First-principles data

cristobalite-type boron arsenate, (110) in-plane biaxial strain of +2% by DFT (PBEsol) -> static dielectric constant 6
cadmium tin arsenide [P-4m2] by PBE+D3(BJ) -> mean atomic volume 29 A^3/atom
beta-quartz silicon dioxide, uniaxial strain ε = +2% along [0001] by PET-OMAD-S (machine-learned potential) -> mean atomic volume 14 A^3/atom; vs expt.: unstrained SiO2 (P6222): volume 13.23 Å³/atom (diffraction)
GaO3Sc [R3c], in the ScAlO3 lattice by HSE06 hybrid DFT -> calculated VBM–CBM gap 6.3 eV
HfSnS2Se2, sheet by DFT (PBEsol) -> E_vac − E_F 6.1 eV
Re3STe7W [Pm] by rev-vdW-DF2 -> calculated VBM–CBM gap 0.0 eV
gallium(II) telluride, two-dimensional (2D) nanosheet by DFT (PBEsol) -> ionisation energy 5.4 eV
Co3Fe5 [Im-3m], (001) in-plane biaxial strain of -0.8% by EAM (force field) -> mean atomic volume 11 A^3/atom
K2Na2O5V2 [P2_1/c] by PBE+U -> enthalpy of formation -2.0 eV atom⁻¹
germanium monosulfide, two-dimensional (2D) nanosheet by DFT (PBEsol) (remark: doubtful: it relaxed to a cell whose proportions differ from the given one's by over 8%) -> electron affinity χ 3.3 eV
O4VW [P2_1/c], AFM, alternating (001) planes by LDA+U (remark: doubtful: it includes the strain energy of another functional's geometry) -> energy relative to the solution obtained from ferromagnetic initial spins 94.78 meV per V atom
NiSiTa [F-43m] by revPBE -> mean atomic volume 15 A^3/atom
CoPdSi2 [P2_1], uniaxial strain ε = -3% along [010] by PET-OMat-S (machine-learned potential) -> mean atomic volume 13 A^3/atom
NbCrCN [P3m1], +3% biaxial strain in the (11-20) plane, other dimensions held by DFT (PBE) -> electronic DOS in a window of about ±0.2 eV centered on the Fermi energy 0.209 states/eV per atom, strain-induced change in total energy 39.59 meV per atom, half-trace of the in-plane stress tensor (compression negative) 20.52 GPa
Li2NbPS6 [R3] by DFT (PBEsol) -> hole conductivity effective mass (directional harmonic mean) 1.296 mₑ
cubic strontium ferrate(IV), AFM, alternating (111) planes by DFT (PBEsol) -> mass density 5.762 g/cc, average distance from each atom to its closest neighbor 2.061 Å; vs expt.: SrFeO3 (perovskite, Pm-3m): density 5.488 g/cm³ (from unit-cell volume)
Cr4MgSe8 [R3m], in the MgCr4S8 lattice by r2SCAN meta-GGA -> electronic DOS in a window of about ±0.4 eV centered on the Fermi energy 0.270 states/eV per atom, spin polarization P close to the Fermi level 61.90 %, maximum local spin moment 2.941 Bohr magnetons
Ge2O3Zn [C2/m] by DFT-LDA -> enthalpy of formation -1.3 eV atom⁻¹
GaNbO6Pb2 [P4/mmm], +1% biaxial (100) strain at constant perpendicular cell length by DFT (PBE) -> hole conductivity effective mass (directional harmonic mean) 0.491 mₑ
Ag [Fm-3m] by EAM (force field) -> mean atomic volume 17 A^3/atom; vs expt.: volume 17.05 Å³/atom (293 K, diffraction)
MoNbTe4, two-dimensional (2D) nanosheet by optB88-vdW -> electronic DOS in a window of about ±0.2 eV centered on the Fermi energy 0.747 states/eV per atom
MnNiZn2 [P4/mmm] by MACE-MPA-0 (machine-learned potential) -> mean atomic volume 13 A^3/atom
alpha-sodium metaaluminate [R-3m] by HSEsol -> calculated VBM–CBM gap 6.7 eV
C3GeSn4 [Amm2] by PET-MAD-S 1.6 (machine-learned potential) -> bulk modulus B_0 94 GPa
LiAgIn2Se4 [I-4] by DFT-LDA -> enthalpy of formation -0.6 eV atom⁻¹
In3P2Sb [C222] by PET-OMAD-S (machine-learned potential) -> mean atomic volume 28 A^3/atom
Na4TeO5 [P-1], -2.4% biaxial strain in the (100) plane by PET-OMat-S+D3(BJ) (machine-learned potential) -> strain-induced change in total energy 6.898 meV per atom, half-trace of the in-plane stress tensor (compression negative) -3.971 GPa
barium antimonate [P-31m], +2.4% biaxial (0001) strain at constant perpendicular cell length by CHGNet 0.3.0 (machine-learned potential) -> frequency of the lowest Γ-point optical mode (negative values denote imaginary frequencies) 62.46 cm-1
MnGe [P213] by r2SCAN meta-GGA -> spin polarization P close to the Fermi level -15.86 %, maximum local spin moment 2.521 Bohr magnetons; vs expt.: ordered moment 1.83 μB (B20 cubic, for Mn, 10 K, neutron powder diffraction)
Mg3S4Zn [P-6m2] by SevenNet-l3i5 (machine-learned potential) -> mean atomic volume 21 A^3/atom
magnesium aluminum oxide [R3m], (0001) in-plane biaxial strain of -1% by HSE06@PBE -> calculated VBM–CBM gap 6.3 eV
Sr2Ca2As2O [Cmm2], +2% biaxial strain in the (100) plane, other dimensions held by r2SCAN meta-GGA -> electron band mass 0.32 mₑ